DFT results

Compound, Space group, Case, Functional, Remark, Result, experiment
Co3Si7, Im-3m, "Ge substituting for Si (4-fold site), 1 in 28", r²SCAN, -, lattice parameter a 7.923 Å; mean dopant–neighbour distance over the 4 closest atoms 2.372 Å; change in average atomic volume 0.519 %, -
cubic CaF2 (calcium difluoride), Fm-3m, "Nb at the Ca position, 1 in 8", r²SCAN, -, lattice parameter a 5.419 Å; mean dopant–neighbour distance over the 8 closest atoms 2.317 Å; change in average atomic volume -1.089 %, -
orthorhombic La2PdCu3Al4, C222, "Li at the Cu position (4-fold site), 1 in 9", GGA-PBEsol, -, lattice parameter a 6.066 Å; cell parameter along the b axis 6.084 Å; lattice parameter c 10.08 Å; mean dopant–neighbour distance over the 4 closest atoms 2.620 Å; change in average atomic volume 0.781 %, -
tetragonal Ba2Mg2As2O, I4/mmm, -, HSE, -, lattice parameter a 4.423 Å; lattice parameter c 16.87 Å; ρ_calc 4.921 g/cm3; average nearest-neighbor distance ⟨d_NN⟩ 2.557 Å; mean bond length at the As site for 8-fold coordination 3.073 Å, -
CaCuO2, P4/mmm, "Te substituting for Cu, 1 in 8", r²SCAN, -, lattice parameter a 3.893 Å; lattice parameter c 3.188 Å; mean dopant–neighbour distance over the 4 closest atoms 2.004 Å; change in average atomic volume 3.936 %, -
trigonal MgLaCu2Ga2, P-3m1, -, r²SCAN, -, lattice parameter a 4.271 Å; lattice parameter c 7.151 Å; ρ_calc 6.316 g/cm3; average nearest-neighbor distance ⟨d_NN⟩ 2.652 Å; minimum interatomic distance 2.476 Å, -
orthorhombic TiNb3Mo4, Pmmm, -, r²SCAN, -, lattice parameter a 3.210 Å; cell parameter along the b axis 4.541 Å; lattice parameter c 9.028 Å, -
tetragonal Y5RhAu4, P4/mmm, -, r²SCAN, -, lattice parameter a 3.554 Å; lattice parameter c 17.76 Å; ρ_calc 9.887 g/cm3; average nearest-neighbor distance ⟨d_NN⟩ 3.066 Å; minimum interatomic distance 3.010 Å, -
orthorhombic Pd2Al, Pnma, "Au at the Al position, 1 in 8", GGA-PBEsol, -, lattice parameter a 5.392 Å; cell parameter along the b axis 4.072 Å; lattice parameter c 7.833 Å; mean dopant–neighbour distance over the 10 closest atoms 2.732 Å; change in average atomic volume 1.401 %, -
orthorhombic SrFe2OSe2, Pmmn, "Ca at the Sr position, 1 in 4", r²SCAN, not the ground state, lattice parameter a 3.897 Å; cell parameter along the b axis 9.515 Å; lattice parameter c 6.636 Å; mean dopant–neighbour distance over the 2 closest atoms 2.308 Å; change in average atomic volume -1.168 %, -
MgGeAs2, I-42d, "B substituting for Ge, 1 in 8", r²SCAN, -, lattice parameter a 5.935 Å; lattice parameter c 10.84 Å; mean dopant–neighbour distance over the 4 closest atoms 2.115 Å; change in average atomic volume -3.138 %, -
tetragonal Fe2ZnAl, P4/mmm, "Si at the Al position, 1 in 8", GGA-PBEsol, -, lattice parameter a 3.623 Å; lattice parameter c 3.658 Å; mean dopant–neighbour distance over the 12 closest atoms 2.541 Å; change in average atomic volume -0.748 %, -
tetragonal ordered MgHf0.5Zr0.5Rh2, P4/mmm, "Y at the Hf position, 1 in 4", r²SCAN, -, lattice parameter a 4.506 Å; lattice parameter c 6.371 Å; mean dopant–neighbour distance over the 8 closest atoms 2.825 Å; change in average atomic volume 1.166 %, -
Hg3Zn4Te7, P1, "Al substituting for Hg (site 1 of 3), 1 in 6", r²SCAN, -, lattice parameter a 4.447 Å; cell parameter along the b axis 9.977 Å; lattice parameter c 10.95 Å; mean dopant–neighbour distance over the 4 closest atoms 2.654 Å; change in average atomic volume -0.162 %, -
tetragonal CaRuRhC2, I-4m2, "Ag at the Ru position, 1 in 5", r²SCAN, -, lattice parameter a 3.697 Å; lattice parameter c 10.38 Å; mean dopant–neighbour distance over the 4 closest atoms 2.351 Å; change in average atomic volume 1.050 %, -
tetragonal HfMnAu4, P4/mmm, "Sc at the Hf position, 1 in 4", r²SCAN, -, lattice parameter a 3.487 Å; lattice parameter c 8.720 Å; mean dopant–neighbour distance over the 10 closest atoms 2.892 Å; change in average atomic volume -0.157 %, -
Cs3MnCl5, I4/mcm, -, r²SCAN, -, lattice parameter a 9.242 Å; lattice parameter c 14.87 Å, "a = 9.175, c = 14.883 Å (single crystal, 298 K, single-crystal X-ray diffraction)"
monoclinic SnGe2, Cm, "As at the Ge position (site 6 of 8), 1 in 24", r²SCAN, -, lattice parameter a 15.71 Å; cell parameter along the b axis 4.243 Å; lattice parameter c 10.04 Å; mean dopant–neighbour distance over the 4 closest atoms 2.563 Å; change in average atomic volume 0.485 %, -
Ti2Zn3Al3, Pmmm, -, r²SCAN, -, lattice parameter a 3.911 Å; cell parameter along the b axis 3.941 Å; lattice parameter c 7.735 Å, -
tetragonal NaTaN2, I-42d, -, r²SCAN, -, lattice parameter a 5.333 Å; lattice parameter c 8.778 Å, -
cubic Ca8PN4, F-43m, -, r²SCAN, -, lattice parameter a 10.55 Å, -
CsCl-type cobalt monoaluminide, -, -, GGA-PBEsol, -, lattice parameter a 2.830 Å, "a = 2.864 Å (β, CsCl type)"
tetragonal TaCo4Al3, I4/mmm, -, r²SCAN, -, lattice parameter a 4.105 Å; lattice parameter c 11.58 Å, -
monoclinic AgSn2As3, Cc, "S at the As position (site 1 of 3), 1 in 18", r²SCAN, -, lattice parameter a 7.368 Å; cell parameter along the b axis 12.90 Å; lattice parameter c 7.421 Å; mean dopant–neighbour distance over the 4 closest atoms 2.654 Å; change in average atomic volume 0.133 %, -
Hf2ZrCo2Si3, Cmcm, -, r²SCAN, -, lattice parameter a 3.808 Å; cell parameter along the b axis 9.936 Å; lattice parameter c 12.79 Å, -
pyrite-type plumbic oxide, -, "Ni at the Pb position, 1 in 8", r²SCAN, -, lattice parameter a 5.276 Å; mean dopant–neighbour distance over the 6 closest atoms 1.944 Å; change in average atomic volume -4.999 %, -
Ag2ZnSnS3Te, P1, "P substituting for S (site 2 of 2), 1 in 15", r²SCAN, -, lattice parameter a 5.650 Å; cell parameter along the b axis 5.653 Å; lattice parameter c 7.340 Å; mean dopant–neighbour distance over the 4 closest atoms 2.405 Å; change in average atomic volume -0.204 %, -
monoclinic Y3RhPd2In2Sn, Cm, -, r²SCAN, -, lattice parameter a 7.681 Å; cell parameter along the b axis 13.26 Å; lattice parameter c 3.804 Å, -
Mo3Te4, R-3, "P substituting for Te (3-fold site), 1 in 16", r²SCAN, -, lattice parameter a 10.29 Å; lattice parameter c 11.97 Å; mean dopant–neighbour distance over the 3 closest atoms 2.427 Å; change in average atomic volume -1.406 %, -
Ni9In2Sn, P4/mmm, -, r²SCAN, -, lattice parameter a 3.696 Å; lattice parameter c 11.09 Å, -
TaTi5O12, C2/m, -, r²SCAN, -, lattice parameter a 8.842 Å; cell parameter along the b axis 6.576 Å; lattice parameter c 7.186 Å, -
cubic MnHg15S16, I-43m, -, r²SCAN, -, lattice parameter a 11.81 Å, -